Simulation summary

cubic double perovskite strontium chromium rhenium oxide by DFT (PBEsol) (remark: doubtful) -> magnetic moment 0.10 μB per atom; vs observed: Sr2CrReO6 (Fm-3m): saturation moment per atom 0.129 μB (film, magnetometry)
Sr₂Pd₃InSn₄ (space group P4̄m2), neutral Snᵢ, relative to the pure elements, supercell of 30 atoms by r2SCAN+SOC (remark: doubtful: it includes the strain energy of another functional's geometry) -> formation energy 1.13 eV
MnNiSe₂ (space group P3̄m1), (101̄0)-oriented surface, 12.6 Å thick layer by r2SCAN meta-GGA -> work function 5.35 eV
FrRb₂TaTe₄ (space group I4̄2m), (001)-oriented surface, 9.2 Å thick layer by r2SCAN meta-GGA -> ionization energy 4.95 eV
tetradymite-type Sb₂SeTe₂, Ga_Sb, 1/14 substitution by PBEsol+D3 (remark: doubtful: it includes the strain energy of another functional's geometry) -> substitution energy -0.20 eV
Sc₂Hf₂N₃ (space group C2/m), (001)-oriented surface, 10.8 Å thick layer by r2SCAN meta-GGA -> surface energy 1.77 J/m²
CsSnSb (space group C2/m), neutral Va_Cs, relative to the pure elements, supercell of 36 atoms by r2SCAN+SOC (remark: doubtful: it includes the strain energy of another functional's geometry) -> formation energy 1.69 eV
Au3Ag2Zn2 (space group C2/m), Mg substituting for Zn, 1 in 8 by DFT (PBEsol) -> substitution energy -0.78 eV
Ti2W2C3 (space group C2/m), (001) surface, 5.1 Å film by HSE06 hybrid DFT (remark: doubtful: it includes the strain energy of another functional's geometry) -> surface energy 2.89 J/m²
PbSnSTe (space group P1̄), As_Te (next to 4 Pb and 2 Sn), 1/8 substitution by r2SCAN meta-GGA (remark: doubtful: it includes the strain energy of another functional's geometry) -> substitution energy 0.73 eV
PdGeS3, Au substituting for Pd in a sheet, 1 in 4 by DFT (PBEsol) (remark: doubtful: a reported test of magnetic order or of stability may not show what is said of it) -> substitution energy 0.69 eV
SrRuNiO6 (space group P312) by DFT (PBEsol) -> calculated band gap 0.00 eV
V₃GaN (space group Cmcm) by DFT (PBEsol) -> volume 11.6 Å³ per atom
Mg₆Pd₂Cu (space group P3̄m1), (112̄0)-oriented surface, 4.6 Å thick layer by PET-MAD-S 1.6 (machine-learned potential) -> surface energy 0.81 J/m²
Na2CdSTe (space group P3m1), (11-20) surface, 11.4 Å film by r2SCAN meta-GGA -> surface energy 0.39 J/m²
Y₄Ga₂SnGe₃ (space group Cm) by r2SCAN meta-GGA -> volume 22.5 Å³ per atom
NbIr3 (space group R-3m) by AM05 -> calculated band gap 0.00 eV
V3Mo (space group Fm-3m), (110) surface, 4.2 Å film by r2SCAN meta-GGA -> work function 4.66 eV
TaWGe (space group P6̄2m), (101̄0)-oriented surface, 18.3 Å thick layer by v2-sregTM -> density of states within about 0.2 eV of the Fermi level 0.471 states/eV per atom
Mg₄SeO₃ (space group Pm3̄m) by HSE06+BSE -> reflectance at 589 nm 12.62 %, refractive index at 589 nm 2.102
K₃AuSe₂ (space group R3̄c), neutral Se_Au, relative to the pure elements, supercell of 24 atoms by DFT (PBEsol) -> formation energy 0.79 eV
PdAg₃ (space group P6₃/mmc), neutral Va_Pd, supercell size: 24 atoms, chemical potential limit: Pd-rich by DFT (PBEsol) -> formation energy 1.08 eV
Ca2PtNiN (space group P4/mmm), neutral Ca-on-Pt antisite, 30-atom cell by r2SCAN+rVV10 -> density of states within about 0.4 eV of the Fermi level 0.438 states/eV per atom
Au₁₂AgZn₃ (space group P4/mmm), neutral Agᵢ, 32-atom host supercell by HSE12s -> density of states within about 0.4 eV of the Fermi level 0.213 states/eV per atom